First-principles data

Task: estimate the PBE+U result for Eu2Hg6Zn3 in R-3c.
Answer: largest on-site spin moment 6.760 μB

Q: What does r2SCAN meta-GGA give for HfGe2Si3N8 in Pm, no. 6?
A: The effective mass of electrons is 0.41 m_0.

Q: What does PET-OMat-S+D3(BJ) (machine-learned potential) give for HfSeS in P-3m1, no. 164 (-4.5% biaxial strain in the (0001) plane)?
A: The V/N is 21 Å3/atom.

Task: estimate the DFT (PBE) result for InGa3As2Sb2 in Amm2, no. 38 (+4.5% biaxial strain in the (010) plane).
Answer: strain energy per atom 32.20 meV atom⁻¹ and ⟨σ∥⟩ (tension positive) 3.851 GPa

Q: What does DFT-LDA give for GaAs (-0.8% uniaxial strain along [110])?
A: The minimum optical phonon frequency ω_min at the Γ point (imaginary modes negative) is 272.4 1/cm.

Task: estimate the revPBE result for Hf3TiO8 in P-4m2, no. 115.
Answer: effective mass of electrons 1.35 m_0

Q: What does r2SCAN meta-GGA give for Li4ZrS3O in Cmc21 (+1.6% uniaxial strain along [100], other dimensions held)?
A: The theoretical bandgap is 3.0 eV.

Task: estimate the r2SCAN meta-GGA result for Ag3PS4 in Pmn2_1, no. 31.
Answer: V/N 21 Å3/atom
Experimentally, it has a volume of 21.32 Å³/atom (diffraction).

Task: estimate the vdW-DF2 result for rock salt BaSe (at 0.5 GPa).
Answer: V/N 39 Å3/atom
Experimentally, BaSe (Fm-3m) at ambient pressure has a volume of 35.94 Å³/atom (diffraction).

Q: What does r2SCAN meta-GGA give for a nanosheet of CuF2 (-1.2% biaxial strain in its plane)?
A: The magnetization M is 0.3 μB/atom.

Task: estimate the r2SCAN meta-GGA result for Ga3N2P in P3m1, no. 156.
Answer: D(E) averaged from about 0.4 eV below to about 0.4 eV above EF 0.040 states/eV per atom

Task: estimate the HSE06@PBE result for Li2AuF5 in Cmcm, no. 63.
Answer: theoretical Eg^dir 3.304 eV